With DFT-HSE06, we obtain for BeZnSe2 (space group Pna21, No. 33) (at 3 GPa) a calculated lowest direct bandgap of 3.880 eV.
With mBJ, we obtain for monoclinic HfO2 (space group P21/c, No. 14) (+1.12% shear strain between [001] and [010]) a calculated lowest direct bandgap of 5.727 eV. As measured, unstrained HfO2 (monoclinic, P21/c) has a smallest direct gap of 5.61 eV (powder, 300 K, diffuse reflectance).
Calculations on β-cristobalite SiO2 (space group I-42d, No. 122) (+1.5% biaxial strain in the (100) plane) with DD-RSH-CAM yield a calculated lowest direct bandgap of 10.99 eV. Measurements on unstrained SiO2 (P42/mnm) find an optical gap of 8.75 eV (single crystal, 290 K, optical absorption threshold).
With DD-RSH-CAM, we obtain for LuHAt2 (space group P63/mmc, No. 194) a calculated lowest direct bandgap of 3.849 eV.
Calculations on KAgF6 (space group R-3m, No. 166) with SCAN+rVV10 yield a calculated lowest direct bandgap of 1.846 eV.
Calculations on GaAlSeS (space group P3m1, No. 156) (-2% biaxial strain in the (0001) plane) with GW (G₀W₀@r2SCAN) yield a calculated lowest direct bandgap of 3.673 eV.
Calculations on GaB2NP2 (space group P3m1) with DFT-PBEsol yield a calculated lowest direct bandgap of 0.979 eV.
With HISS, we obtain for Zn5Tl2S8 (space group I-4m2) a calculated lowest direct bandgap of 2.145 eV.